Computed values

As measured, Nd2CuO4 (I4/mmm) has an ordered moment of 1.3 μB (for Nd, 0.4 K, neutron diffraction). DFT (r2SCAN) gives neodymium cuprate in Fmmm (remark: doubtful: the result may have an error that comes from the set-up or the analysis) a largest single-site spin moment (m_max) of 2.870 Bohr magnetons.
DFT-PBEsol gives an isolated sheet of V₂SSe₃ a largest single-site spin moment (m_max) of 0.822 Bohr magnetons.
hybrid DFT (HSE06) predicts that V₂GeO₄F₂ in Pnma (biaxially strained by -2% in the (100) plane) has a largest single-site spin moment (m_max) of 1.527 Bohr magnetons.
DFT-PBE gives Fe₃Co₂Ni in P4/mmm a largest single-site spin moment (m_max) of 2.711 Bohr magnetons.
When SrMn2As2 (P-3m1) is measured, the ordered moment is 3.6 μB (trigonal CaAl2Si2-type, for Mn, neutron diffraction). LAK predicts that SrMn₂As₂ in P3̄m1 has a largest single-site spin moment (m_max) of 4.014 Bohr magnetons.
PBE+U gives Sr2MnB6O12 in R-3 a largest single-site spin moment (m_max) of 4.650 Bohr magnetons.
DFT-PBE predicts that CaCrCl₅ in C2/c (lattice fixed to that of CaTiCl₅) has a largest single-site spin moment (m_max) of 2.844 Bohr magnetons.
DFT (r2SCAN) predicts that CsZnCoF₆ in Imma has a largest single-site spin moment (m_max) of 3.210 Bohr magnetons.
PW91 predicts that CeFeSi in P4/nmm has a largest single-site spin moment (m_max) of 0.000 Bohr magnetons.
DFT (r2SCAN) gives Co₂MnMoO₈ in C2/m a largest single-site spin moment (m_max) of 2.950 Bohr magnetons.
SCAN predicts that Hf₂ZrVO₈ in Cmmm (biaxially strained by -3.6% in the (001) plane) has a largest single-site spin moment (m_max) of 0.978 Bohr magnetons.
As measured, CoRh2O4 (cubic spinel, Fd-3m) at ambient pressure has an ordered moment of 3.11 μB (for Co, 4 K, neutron powder diffraction). PW91 predicts that CoRh2O4 in Fd-3m (at 6 GPa) has a largest single-site spin moment (m_max) of 2.415 Bohr magnetons.